DFT results

## AlCoLa₂O₆ (space group R3̄), Zn dopant on a Co site (Zn_{Co}), site fraction 1/4
PBEsol results
calculated gap between the highest occupied and lowest unoccupied levels: 0.000 eV

## Hg₅CdS₆ (space group P1)
DD-PBE0 results
calculated largest energy gap near the Fermi level: 2.056 eV
calculated gap between the highest occupied and lowest unoccupied levels: 2.056 eV

## Al₂SrTe₄ (space group P4/nbm)
HSE06 results
calculated largest energy gap near the Fermi level: 2.181 eV
calculated gap between the highest occupied and lowest unoccupied levels: 2.181 eV

## Zn₂SiO₄-II, Ru dopant on a Zn site (Ru_{Zn}), site fraction 1/16
r2SCAN results
substitution energy E_sub: 4.74 eV

## InPt₂Sc₂ (space group P4/mbm), neutral In on the Sc site (In_{Sc}), cell size N_atoms = 30
r2SCAN results
mean outward displacement of first-shell atoms from the defect site: 0.018 Å
largest displacement magnitude among host-lattice atoms: 0.131 Å

## Al2Se3 (space group Cmc21)
HSE06+D3(BJ) results
volume per atom: 21.7 Å3/atom
lab value: Al2Se3 (Cc): volume 24.63 Å³/atom (diffraction)

## RuB, (101̄0) slab, ~12 Å thick, outermost B replaced by P
HSE06 results
mean density of states in a window of roughly ±0.2 eV centred on E_F: 0.240 states/eV per atom

## BaSr4O5 (space group C2/m)
MACE-MPA-0 (machine-learned potential) results
volume per atom: 18.4 Å3/atom

## Al₈Ag₇Ni (space group Pm3̄m)
PET-OMat-S (machine-learned potential) results
volume per atom: 16.0 Å3/atom

## Au₂La (space group Imma), (110) slab, t_film = 7.8 Å
r2SCAN results
mean NN distance: 2.874 Å
geometric slab thickness excluding atomic radii: 6.960 Å
minimum nearest-neighbour distance: 2.761 Å

## ordered Sr₀.₃₇₅Ca₀.₆₂₅ (space group Cmmm)
r2SCAN+SOC results
mean density of states in a window of roughly ±0.4 eV centred on E_F: 1.125 states/eV per atom

## AuGeP₂ (space group I4̄2d), (110) slab, t_film = 7.8 Å
r2SCAN results
IP: 5.25 eV

## In₃AsSSe₂ (space group Pmn2₁), (100) slab, t_film = 10.3 Å
r2SCAN+D3(BJ)-ATM results
electron affinity: 4.34 eV

## La2AgAs2S (space group C2/m)
HSE06 results
calculated VBM–CBM gap: 0.94 eV

## NbGaO₄ (space group C2/m)
DD-r2SCANH results
calculated largest energy gap near the Fermi level: 6.208 eV
calculated gap between the highest occupied and lowest unoccupied levels: 6.208 eV

## Cu₂RhTa (space group I4̄m2), neutral Ta vacancy (V_{Ta}), supercell size: 36 atoms, reference: pure elements
HSE06 results
remark: doubtful: it includes the strain energy of another functional's geometry
ΔE_f: 1.37 eV

## AuMoTi₂ (space group P4/mmm), neutral Au vacancy (V_{Au}), cell size N_atoms = 32
HISS results
mean density of states in a window of roughly ±0.4 eV centred on E_F: 0.559 states/eV per atom

## Pt₃RuSr₂Ge₄ (space group P4̄m2), neutral Pt vacancy (V_{Pt}) (5-fold site), cell size N_atoms = 30
r2SCAN results
mean outward displacement of first-shell atoms from the defect site: -0.110 Å
largest displacement magnitude among host-lattice atoms: 0.184 Å

## Mn7PdN2 (space group P4/mmm)
PBEsol results
remark: doubtful
cell parameter a: 3.697 Å
unit-cell edge length c: 7.675 Å

## Ga₃Cr (space group P4₂/mnm), neutral Ga vacancy (V_{Ga}) (2-fold site), Ga-rich environment, 32 atoms per supercell
r2SCAN results
remark: doubtful
ΔE_f: 1.91 eV

## SnHgCu₂Se₃S (space group Cm)
r2SCAN results
E_mix (ref. Cu₂HgSnSe₄ and Cu₂HgSnS₄, both I4̄2m): 1.968 meV/atom

## ordered Ta₀.₇₅Nb₀.₂₅Ru₃ (space group Im3̄m)
PBEsol results
calculated VBM–CBM gap: 0.00 eV

## PdCo₂Si₂ (space group P4/mbm), (100) slab, t_film = 13.2 Å
r2SCAN results
remark: doubtful: the cells may be in different spin or electronic states, so their differences needn't come from the stated change
mean density of states in a window of roughly ±0.2 eV centred on E_F: 0.622 states/eV per atom

## Pb₃SnZn₂Ba₃ (space group Cm)
PET-OMAD-S (machine-learned potential) results
remark: doubtful: the cell and its end members may not have kept one structure
E_mix (ref. Ba₃Zn₂Sn₄ and Ba₃Zn₂Pb₄, both C2/m): -7.915 meV/atom